First-principles data

Calculations on NaLaAlTaO6 (space group F-43m) with CHGNet 0.3.0 (machine-learned potential) yield a volume of 11.8 Å³/atom.
Calculations on InGa2BN4 (space group P3m1) with r²SCAN yield a computed band gap of 1.26 eV.
With rSCAN, we obtain for PbBi2S2Te2 (space group I-4m2) (remark: doubtful: it includes the strain energy of another functional's geometry) a formation energy of -0.19 eV/atom.
With GGA-PBEsol, we obtain for SnW2SiO8 (space group Imm2) a density of 8.353 g/cm³, a mean distance to the nearest neighbour of 1.871 Å, a lattice constant a of 6.352 Å, a lattice constant b of 6.492 Å, a lattice constant c of 6.194 Å and a mean distance from the W site to its 6 nearest neighbours of 2.011 Å.
Calculations on PdNiIn3 (space group P3m1) (+1.5% uniaxial strain along [0001], other dimensions held) with GGA-PBEsol yield a mean distance to the nearest neighbour of 2.702 Å, a shortest distance from In to its first shell of neighbours of 2.647 Å and a longest distance from In to its first shell of neighbours of 3.318 Å.
With PET-OMat-S (machine-learned potential), we obtain for VNi3Si8 (space group Cmmm) a formation energy of -0.23 eV/atom.
With AM05, we obtain for BiInS3 (space group P21/m) a computed smallest direct gap of 1.518 eV. In the lab, BiInS3 (Pnma) shows a band gap of 1.3 eV (film, 500 nm, optical absorption).
With GGA-PBE, we obtain for ordered Ga0.375Al0.625As (space group P3m1) (P3m1-type order, 25% pairs of dissimilar atoms) a volume of 23.6 Å³/atom.
With SCAN, we obtain for Li4HgGeO4 (space group C2/m) a density of states within about 0.2 eV of the Fermi level of 0.156 states/eV per atom.
With LDA, we obtain for Na2PtO2 (space group Immm) (+2.4% biaxial strain in the (001) plane, other dimensions held) (remark: doubtful) a hole mass (harmonic mean over directions) of 2.349 m_e.
Calculations on InCu3O2 (space group Pmma) with GGA-PBEsol (remark: doubtful: the average over energy may be far from the value at the Fermi level itself, and can even change the other way) yield a density of states within about 0.4 eV of the Fermi level of 0.161 states/eV per atom.
Calculations on SnMoS4 (space group P-6m2) with PBE+D3(BJ) (remark: doubtful: the cell is unstable against strain in DFT) yield an elastic constant C11 of 183.0 GPa, an elastic constant C12 of 57.16 GPa, an elastic constant C13 of 9.43 GPa, an elastic constant C33 of 49.26 GPa and an elastic constant C44 of -5.75 GPa.
Calculations on PtNiSi2 (space group Pmc21) ((001) plane strained biaxially by -2.25%) with GGA-PBE yield a lattice constant a of 3.397 Å, a lattice constant b of 5.729 Å, a lattice constant c of 5.527 Å, a density of 9.570 g/cm³, a mean distance to the nearest neighbour of 2.316 Å and a shortest distance from Si to its first shell of neighbours of 2.286 Å.
With GGA-PBEsol, we obtain for LaFeO3 (space group R-3c) (pressurized to 8 GPa) a density of states within about 0.2 eV of the Fermi level of 0.531 states/eV per atom, a spin polarisation near the Fermi level of -65.67 % and a largest spin moment on one atom of 2.390 μB. In experiments on LaFeO3 (Pnma) at ambient pressure, the ordered moment is 4.6 μB (for Fe).
With GGA-PBEsol, we obtain for HfSn3O8 (space group Pmmm) (pressurized to 4.5 GPa) an electron effective mass of 0.21 m_e.
Calculations on cubic double perovskite Ba2YNbO6 (lattice fixed to that of Ba2ScNbO6) with PET-OMat-S (machine-learned potential) yield a lowest optical phonon at the zone centre (negative if imaginary) of -106.8 cm⁻¹.
Calculations on CaB6 (space group Pm-3m) with LDA (remark: without LO-TO splitting) yield a highest zone-center phonon of 1315 cm-1. Experimentally, CaB6 (Pm-3m) has a highest zone-centre phonon of 1291 cm⁻¹ (13 K, Raman scattering).
With PBE+D3, we obtain for cubic BAs an electron effective mass of 0.29 m_e.
Calculations on La3Al (space group Pm-3m) with LDA (remark: doubtful) yield a mean Fermi velocity of 3.099 10⁵ m/s.
Calculations on orthorhombic GeS (space group Pnma) ((100) plane strained biaxially by +2%) with rev-vdW-DF2 yield a longest distance from S to its first shell of neighbours of 2.473 Å and a strain normal to the (100) plane of -0.950 %.
With GGA-PBEsol, we obtain for Li2Cr3TeO8 (space group R-3m) a volume of 10.8 Å³/atom.
With GGA-PBE, we obtain for ordered Sn0.25Si0.25Ge0.5 (space group Pmm2) (pressurized to 2 GPa) a volume of 25.0 Å³/atom.
With GGA-PBEsol, we obtain for Fe2P-type Mn2P (space group P-62m) (on the lattice of Ru2P) a magnetic moment of 1.64 μB/atom.
With GGA-PBE, we obtain for ordered ZnS0.4Se0.4Te0.2 (space group R3m) (+2.4% biaxial (10-10) strain at constant perpendicular cell length) an energy relative to the unstrained cell of 10.09 meV/atom and a mean in-plane stress, positive in tension of 2.897 GPa.
Calculations on cubic double perovskite CoPb2TeO6 ((001) plane strained biaxially by +3%) with GGA-PBE (remark: not the ground state) yield a magnetic moment of 0.30 μB/atom.
With MACE-MPA-0+D3(BJ) (machine-learned potential), we obtain for ordered SnS1.25Se0.75 (space group Cm) (remark: without LO-TO splitting) a highest zone-center phonon of 322 cm-1.
With GGA-PBEsol, we obtain for HfNi4Sn (space group F-43m) ((001) plane strained biaxially by +1%) a density of states within about 0.2 eV of the Fermi level of 0.878 states/eV per atom, an energy relative to the unstrained cell of 1.926 meV/atom and a mean in-plane stress, positive in tension of 2.418 GPa.
With HSEsol, we obtain for KNa2Cl3 (space group Immm) a computed band gap of 6.28 eV.
Calculations on Co7Ru (space group Im-3m) with GGA-PBEsol yield a volume of 11.2 Å³/atom.
Calculations on CuGaO2 (space group P4mm) with PBE+D3(BJ) yield a formation energy of -0.74 eV/atom.
With LDA, we obtain for MgCd2Zn3O6 (space group Cm) (ε_[001] = -3%, uniaxial) a computed smallest direct gap of 0.404 eV.
Calculations on ordered BiTe0.5Se0.5 (space group P3m1) with GFN1-xTB (tight binding) yield a bulk modulus of 63 GPa.